First-principles data

At the HSEsol level, strontium trisulfide (Aea2, orthorhombic) shows an E_f of -1.17 eV atom⁻¹. At the r²SCAN+rVV10 level, NaGaGeSe4 (I-4) shows an E_f of -0.70 eV atom⁻¹. According to r²SCAN, paramelaconite (Cu4O3) has an E_f of -0.65 eV atom⁻¹. Measurements on Ba2U2O7 (phase not stated) find a formation enthalpy of -3740 kJ/mol (298.15 K, solution calorimetry). At the r²SCAN level, Ba2U2O7 (Imma) shows an E_f of -3.55 eV atom⁻¹. Experiment gives Co2SiO4 (Pnma) a formation enthalpy of -336.2 kcal/mol (298 K). At the r²SCAN level, dicobalt silicate (Imma, orthorhombic) shows an E_f of -1.91 eV atom⁻¹. At the HSEsol level, copper aluminium ditelluride (I-42d, tetragonal) shows an E_f of -0.49 eV atom⁻¹. According to r²SCAN, CaCdO2 (P4/mmm, tetragonal) has an E_f of -2.26 eV atom⁻¹. At the r²SCAN+rVV10 level, Zn5Al2S8 (I-4m2) shows an E_f of -1.05 eV atom⁻¹. Experiment gives Hf5Ga3 (P63/mcm) a formation enthalpy of -363.2 kJ/mol (298 K, direct synthesis calorimetry). At the r²SCAN+rVV10 level, Hf5Ga3 (P63/mcm, hexagonal) shows an E_f of -0.53 eV atom⁻¹. In experiments on CsO2 (I4/mmm), the formation enthalpy is -286.2 kJ/mol, or -0.9888 eV/atom (single crystal, 298 K). At the r²SCAN level, CsO2 (C2/m) shows an E_f of -0.96 eV atom⁻¹. At the HSE06 level, CaBe2P2 (P-3m1) shows an E_f of -0.83 eV atom⁻¹. At the PBE0 level, MnZr7(P2O7)8 (P-1) shows an E_f of -2.70 eV atom⁻¹. According to r²SCAN, Li4AlZrSi2O8(PO4) (Cc) has an E_f of -2.85 eV atom⁻¹. According to r²SCAN, Ba4Ta2O9 (P63/m) has an E_f of -3.24 eV atom⁻¹. According to r²SCAN+rVV10, GdHCl2 (P63/mmc, hexagonal) has an E_f of -2.08 eV atom⁻¹. At the r²SCAN level, Zr6PtSn (Pm-3, cubic) shows an E_f of -0.51 eV atom⁻¹. According to optB86b-vdW, Sr2PtAl (R3m, rhombohedral) has an E_f of -0.65 eV atom⁻¹. According to r²SCAN, HfMnCo4 (F-43m, cubic) has an E_f of -0.27 eV atom⁻¹. According to HSEsol, Ag16Ga8Al8OSe31 (P1, triclinic) has an E_f of -0.68 eV atom⁻¹. At the r²SCAN level, L21 Ir2MnGa shows an E_f of -0.50 eV atom⁻¹. Experimentally, NaIO4 (I41/a) has a formation enthalpy of -429.28 kJ/mol (298 K). According to HSE06, scheelite-type sodium metaperiodate (I41/a, tetragonal) has an E_f of -0.55 eV atom⁻¹. According to r²SCAN, Rb2ZrTe3O12 (R-3m) has an E_f of -1.76 eV atom⁻¹. At the r²SCAN level, Ba2PdO4 (I4/mmm, tetragonal) shows an E_f of -1.98 eV atom⁻¹. At the r²SCANh level, Y6BiS3 (P21/m, monoclinic) shows an E_f of -1.55 eV atom⁻¹.